First-principles data

[WC] CdLa3Zn (Cmcm): energy of formation = -0.18 eV/atom
[PBEsol] CdCN2 (R-3m): mean lattice thermal conductivity at 300 K = 6.146 W/(m K), lattice thermal conductivity across the c axis at 300 K = 5.470 W/(m K), lattice thermal conductivity along the c axis at 300 K = 7.499 W/(m K), mean lattice thermal conductivity at 300 K with a single isotope of each element = 6.192 W/(m K)
[WC] CdPtV6 (Pm-3), using the V6PtIn cell parameters: density of states within about 0.2 eV of the Fermi level = 1.436 states/eV per atom
[HSE06] Ag2AsNaSe4 (I-4), using the Ag2CuAsSe4 cell parameters: theoretical smallest direct gap = 1.403 eV
[DD-r²SCANH+SOC] Ga2SeTe (P-6m2), uniaxial [11-20] strain of -1.2%: theoretical smallest direct gap = 1.226 eV; vs expt.: GaTe0.5Se0.5 (alloy, monoclinic, C2/m): band gap 1.8 eV (nanostructure, photoluminescence)
[HSE06] Al3MnRh2 (P4/mmm), using the MnCo2Al3 cell parameters: theoretical band gap = 0.00 eV
[SevenNet-0 (machine-learned potential)] Lu2Zr2Ag (I4/mmm) (remark: doubtful: it relaxed to a cell whose proportions differ from the given one's by over 8%): lowest optical phonon at the zone centre (negative if imaginary) = 49.45 cm⁻¹
[PET-OMat-S+D3(BJ) (machine-learned potential)] Sc4SeS3Cl4 (Fmm2): volume = 23.1 Å³/atom
[DD-RSH-CAM] Al3BP3As (Pmm2): theoretical smallest direct gap = 1.589 eV
[PBEsol] Ga2GeMgN4 (I-42m), uniaxial [001] strain of -0.5%: energy relative to the unstrained cell = 0.121 meV/atom, uniaxial stress, positive in tension = -0.606 GPa
[r²SCAN+D3(BJ)-ATM] Al2Se5 (I4/m): volume = 24.4 Å³/atom
[SCAN] CHfInTa (P-3m1): volume = 16.2 Å³/atom
[LDA] YTiInAl (P4mm) (remark: not the ground state): net moment = 0.10 μB/atom
[r2SCAN] Ga2InNaS4 (I4/m): energy of formation = -0.83 eV/atom
[PBEsol] CdPb2SnTe4 (P4mm), (110) in-plane biaxial strain of -1.6%: lowest optical phonon at the zone centre (negative if imaginary) = -32.11 cm⁻¹
[PBEsol] Al2INaS3 (Cm): lowest optical phonon at the zone centre (negative if imaginary) = 35.75 cm⁻¹, mean electronic relative permittivity = 4.071, long-wavelength refractive index (mean over directions) = 2.018
[HSE06] BiIn4Sb3 (I4mm), pressure: 2 GPa: density of states within about 0.2 eV of the Fermi level = 0.198 states/eV per atom
[PET-OMat-S (machine-learned potential)] Br2Cl4MoRb2 (I4/mmm): elastic constant C44 = 5.47 GPa, Poisson's ratio (Hill average) = 0.308, longitudinal speed of sound in a polycrystal = 2.179 km/s, transverse speed of sound in a polycrystal = 1.148 km/s, elastic Debye temperature = 120.4 K
[PBEsol] B8 barium monoxide, initialized in the P63/mmc phase: lowest optical phonon at the zone centre (negative if imaginary) = 81.06 cm⁻¹, mean lattice thermal conductivity at 300 K = 4.142 W/(m K), lattice thermal conductivity across the c axis at 300 K = 3.842 W/(m K), lattice thermal conductivity along the c axis at 300 K = 4.740 W/(m K), mean lattice thermal conductivity at 300 K with a single isotope of each element = 4.151 W/(m K); vs expt.: BaO (Fm-3m): thermal conductivity 3 W/(m K) (300 K, experimental value quoted from Landolt-Börnstein), thermal conductivity 3 W/(m K) (ceramic, 298 K)
[HISS+SOC] Ti2In (Cmcm): density of states within about 0.2 eV of the Fermi level = 0.464 states/eV per atom
[HSE06] K2PRb (Fm-3m): theoretical smallest direct gap = 1.615 eV
[PBEsol] BaCu2Ni3 (P6/mmm): density of states within about 0.2 eV of the Fermi level = 0.866 states/eV per atom, shear modulus (Hill average) = 49.45 GPa, Young's modulus (Hill average) = 129.4 GPa, elastic constant C11 = 161.2 GPa, elastic constant C12 = 81.70 GPa, elastic constant C13 = 79.73 GPa
[LDA] Sc2InAlN4 (Pm), +2% uniaxial strain along [010]: theoretical band gap = 1.67 eV
[HISS+SOC] Li2S5Sr2Th (C2/m): theoretical band gap = 2.78 eV